formula & space group & case & functional & remark & mean atomic volume [Å^3/atom] & experimental value \\
\hline
cesium dihydrogen phosphate & #11 & ε_biax = +1.5% in the (001) plane & DFT (PBE) & - & 16 & unstrained CsH2PO4 (P21/m): volume 14.67 Å³/atom (diffraction) \\
BiGaIn2P2 & #156 & - & DFT (PBEsol) & - & 27 & - \\
N8Si3Zr3 & #166 & ε_[11-20] = +1.5%, uniaxial & PET-OMAD-S (machine-learned potential) & - & 11 & - \\
CsLuS2O8 & C2/m & - & MACE-MPA-0+D3(BJ) (machine-learned potential) & - & 18 & - \\
alpha-titanium & - & - & EAM (force field) & - & 18 & volume 17.66 Å³/atom (diffraction) \\
ordered MoS0.25Se1.75 & #156 & - & GFN1-xTB (tight binding) & doubtful: it relaxed to a cell whose proportions differ from the given one's by over 8% & 20 & - \\
Ge2LaNi2 & #139 & - & DFT-LDA & - & 17 & - \\
Al5CuMoW & #123 & ε_biax = +0.8% in the (001) plane & DFT (PBE) & - & 15 & - \\
La3Si2N3O4 & Immm & - & RPBE & - & 12 & - \\
In2NP & #115 & under 2 GPa & WC & - & 20 & - \\
platinum & - & - & DFT (PBE) & - & 16 & volume 15.09 Å³/atom (diffraction) \\
baddeleyite-type TiO2 & P21/c & - & vdW-DF-C09 & - & 10 & volume 8.68 Å³/atom (diffraction) \\
AgAuIn2 & #65 & - & DFT-LDA & - & 20 & - \\
1T-titanium ditelluride & - & - & r2SCAN+D3(BJ) & - & 27 & volume 26.76 Å³/atom (diffraction) \\
TiW & Cmmm & - & DFT (PBE) & - & 16 & - \\
O4PV & #65 & - & SevenNet-0 (machine-learned potential) & not the ground state & 9 & O4PV (Cmcm): volume 10.65 Å³/atom (diffraction) \\